Simulation summary

- Na2MgZrS4 (P2/m, monoclinic): DFT-PBEsol volume 19.8 Å³/atom
- Cu4TiTeS3 (Cm, monoclinic): PET-OMAD-S (machine-learned potential) volume 18.1 Å³/atom
- Sr4NBiO (I4mm, tetragonal): r²SCAN-L volume 27.2 Å³/atom
- SrIn2P2 (R-3m, rhombohedral): DFT-HSE06 volume 26.3 Å³/atom [observed: SrIn2P2 (P63/mmc): volume = 25.86 Å³/atom (90 K, diffraction)]
- Mo2TiSi3 (Amm2): SevenNet-l3i5 (machine-learned potential) volume 14.2 Å³/atom
- VRhSb (F-43m, cubic), at 5 GPa: DFT-HSE06 volume 17.9 Å³/atom
- CaMgAsCl (R-3m), at 6 GPa: DFT (LDA) volume 20.7 Å³/atom
- CuPt4 (I4/m), -1.6% biaxial strain in the (001) plane: PET-MAD-S 1.6 (machine-learned potential) volume 14.5 Å³/atom
- NiCu3Ag2 (P-3m1, trigonal), -1% uniaxial strain along [0001]: optB88-vdW volume 13.8 Å³/atom
- zinc-blende GaP (F-43m, cubic): PET-OMat-S+D3(BJ) (machine-learned potential) volume 20.2 Å³/atom [observed: volume = 20.24 Å³/atom (diffraction)]
- SrPbLaTaO6 (Cm): SevenNet-0 (machine-learned potential) volume 15.7 Å³/atom
- rhombohedral MoB2, at 5 GPa: DFT-r2SCAN volume 9.0 Å³/atom [observed: MoB2 (P6/mmm) at ambient pressure: volume = 8.36 Å³/atom (diffraction)]